First-principles data

compound  symmetry  system  theory  remark  result  expt.
GaAl3PAs3  P3m1  neutral Ga vacancy, 32-atom cell  DFT (LDA)  -  largest on-site spin moment 0.152 μB  -
Sr2CuGa(11-20) slab  R3m, rhombohedral  8.7 Å slab  DFT (r2SCAN)  -  specific surface energy 0.7 J/m2  -
Hf2ZrS4Se2  P3m1  neutral S interstitial, 36-atom cell, from the pure elements  rVV10  -  formation energy 1.1 eV  -
L21 MnCo2Al  -  Zn on the Mn site (Zn_Mn), 1 out of 8  DFT (PBEsol)  -  substitution energy 0.4 eV  -
Nb3W3Mo2  Immm, orthorhombic  -  PET-OMat-S (machine-learned potential)  -  lowest ω_opt(Γ) (< 0 if imaginary) 121.6 1/cm  -
VCoPtPd  I-4m2  -  BEEF-vdW  doubtful  density of states within about 0.4 eV of the Fermi energy 1.035 states/eV per atom; spin polarisation near the Fermi level -49.06 %; largest on-site spin moment 1.342 μB  -
Ba2CuO3  Immm, orthorhombic  Br on the O site (Br_O) (next to 2 Cu), 1 out of 15  DFT (r2SCAN)  -  density of states within about 0.4 eV of the Fermi energy 0.101 states/eV per atom  -
Ti2C  Fd-3m, cubic  P on the C site (P_C), with 12.5% phosphorus  DFT (r2SCAN)  -  density of states within about 0.4 eV of the Fermi energy 0.579 states/eV per atom  -
SrMnBi2  C2, monoclinic  neutral Bi vacancy (V_Bi) (8-fold site), 32-atom host supercell  DFT (PBEsol)  doubtful  total spin moment per cell 0.000 μB; largest on-site spin moment 3.872 μB  -
TiMo  Pmmn  (100) surface, 11.1 Å film  DFT (r2SCAN)  -  density of states within about 0.2 eV of the Fermi energy 1.225 states/eV per atom  -
Zn3SeTe2  Cc, monoclinic  -  GAM  doubtful: it includes the strain energy of another functional's geometry  heat of formation -0.4 eV/atom  -
TaNbC  P3m1, trigonal  vanadium on the Nb site, with 16.7% vanadium  DFT (r2SCAN)  -  a 3.105 Å; c-axis lattice parameter 4.932 Å; avg. dopant–NN distance (3 neighbors) 2.096 Å; volume change per atom -1.788 %  -
Sr2PdZn  R3m, rhombohedral  -  DFT (PBEsol)  doubtful  Fermi-surface average of vF 4.336 10⁵ m/s  -
AgGaO2  Pna21, orthorhombic  -  DFT (r2SCAN)  -  V/N 14 A^3/atom  volume = 13.59 Å³/atom (293 K, diffraction)
WMoS4  -  neutral Mo vacancy in a sheet, 24-atom cell  DFT (PBEsol)  -  E_vac − E_VBM 5.6 eV  -
Mg3CdS4  P-43m, cubic  -  PET-OMat-S (machine-learned potential)  -  B0 54 GPa  -
CsInVCl6  P312  neutral V interstitial, 27-atom cell  DFT (PBEsol)  not the ground state; doubtful  calculated largest eigenvalue gap in the neighborhood of the Fermi level 0.604 eV  -
Co4Si5  P21/m, monoclinic  Ru on the Co site (Ru_Co) (site 1 of 4), 1 out of 16  hybrid DFT (HSE06)  -  substitution energy -0.2 eV  -
Ca8As5S  I-4  Sn substituting for As (site 2 of 2), 1 in 10  r2SCAN+SOC  doubtful: it includes the strain energy of another functional's geometry  substitution energy 1.7 eV  -
Zr6BiSb  Pm-3, cubic  -  DFT (LDA)  -  density of states within about 0.4 eV of the Fermi energy 1.340 states/eV per atom  -
BaMg6Ag2  P4/mmm, tetragonal  neutral Mg-on-Ag antisite defect (Mg_Ag), supercell size: 36 atoms, reference: pure elements  mBEEF  doubtful: it includes the strain energy of another functional's geometry  formation energy 0.8 eV  -
K2LiAs  Cmcm, orthorhombic  -  DD-r2SCANH  -  calculated largest eigenvalue gap in the neighborhood of the Fermi level 1.931 eV; calculated occupied-unoccupied gap 1.931 eV  -
HfNb2Se6  -  Sb on the Nb site (Sb_Nb) in a sheet, 1 out of 6  r2SCAN+SOC  -  density of states within about 0.4 eV of the Fermi energy 0.380 states/eV per atom  -
SrLa3Zn2  P4/mmm, tetragonal  Cu on the Zn site (Cu_Zn), 1 out of 8  HSEsol  doubtful: the cells may be in different spin or electronic states, so their differences needn't come from the stated change  density of states within about 0.4 eV of the Fermi energy 0.875 states/eV per atom  -